With vdW-DF-cx, we obtain for MgGePBi (R3m) (on the lattice of MgGePSb) a DOS near EF (about ±0.2 eV) of 0.614 states/eV per atom.
Calculations on O4 Si1 Ti1 (P63mc, #186) (+1% biaxial strain in the (0001) plane) with rigid-ion Morse (force field) yield a V/N of 20 Å3/atom.
With rev-vdW-DF2, we obtain for the yttrium scandium gallium nitride YScGa4N6 (Cm, #8) (-2.4% biaxial strain in the (001) plane) a calculated Eg^dir of 2.973 eV.
With DFT (PBEsol), we obtain for Ge2 Sb2 Te5 (Cm, #8) (+2.4% uniaxial strain along [010]) a lattice parameter a of 13.32 Å, a lattice constant b of 6.152 Å, a cell length c of 9.417 Å, a volumetric mass density of 6.210 g cm⁻³, a ⟨dNN⟩ of 2.842 Å and a d_min(Ge–first shell) of 2.738 Å. As measured, unstrained Ge2 Sb2 Te5 (phase not stated) has a density of 6.15 g/cm³ (approximate).
Calculations on the tantalum niobium antimonide TaNbSb2 (Imm2, #44) (+1.6% biaxial strain in the (100) plane) with DFT (PBEsol) yield a calculated Eg of 0.0 eV.
With vdW-DF-cx, we obtain for the rubidium copper titanium nitride RbCuTiN2 (P-4m2, #115) a calculated Eg^dir of 1.322 eV.
With r2SCAN meta-GGA, we obtain for the hafnium titanium vanadium oxide HfTiV2O8 (Pm, #6) (-3% biaxial strain in the (001) plane) a net magnetic moment μ of 0.2 μ_B/atom.
With DFT (PBE), we obtain for O4 Si1 Zr1 (P-4m2, #115) a V/N of 11 Å3/atom. Experimentally, O4 Si1 Zr1 (I41/amd) has a volume of 10.99 Å³/atom (diffraction).
Calculations on the scandium magnesium cadmium carbide Sc6MgCdC2 (Fm-3m, #225) (+3% biaxial strain in the (001) plane) with r2SCAN meta-GGA yield a DOS near EF (about ±0.2 eV) of 0.956 states/eV per atom.
With r2SCAN meta-GGA, we obtain for the cadmium zinc oxide CdZn2O3 (P3m1, #156) a calculated Eg^dir of 0.455 eV.
With DFT-LDA, we obtain for a two-dimensional structure of tungsten molybdenum oxide WMo3O12 (remark: doubtful: the gap is so narrow that the bands may be crossed or inverted) a calculated Eg of 0.0 eV.
Calculations on the barium palladium oxide Ba2PdO3 (Immm, #71) with DFT-LDA yield a V/N of 17 Å3/atom. When it is measured, the volume is 17.39 Å³/atom (diffraction).
With DFT-LDA, we obtain for the gallium yttrium nitride GaY2N3 (P3m1, #156) a V/N of 15 Å3/atom.
Calculations on C2 N3 Nb3 Ta2 (Amm2, #38) with SevenNet-0 (machine-learned potential) yield a G_VRH of 125.5 GPa, an E_Hill of 328.4 GPa, a VRH Poisson's ratio of 0.309, a vL (polycrystal) of 6.621 km s⁻¹, a vt (polycrystal) of 3.483 km s⁻¹ and an elastic Debye temperature θD of 516.0 K.
Calculations on S3 Se1 Zn4 (R3m, #160) with DFT (PBE) yield a hole eff. mass (directional harmonic avg.) of 0.362 m₀.
Calculations on a two-dimensional structure of Ge1 S1 Se1 with HSEsol (remark: doubtful: the step to a band edge, which was taken from another method's bands, may not hold here) yield an E_vac − E_VBM of 6.4 eV.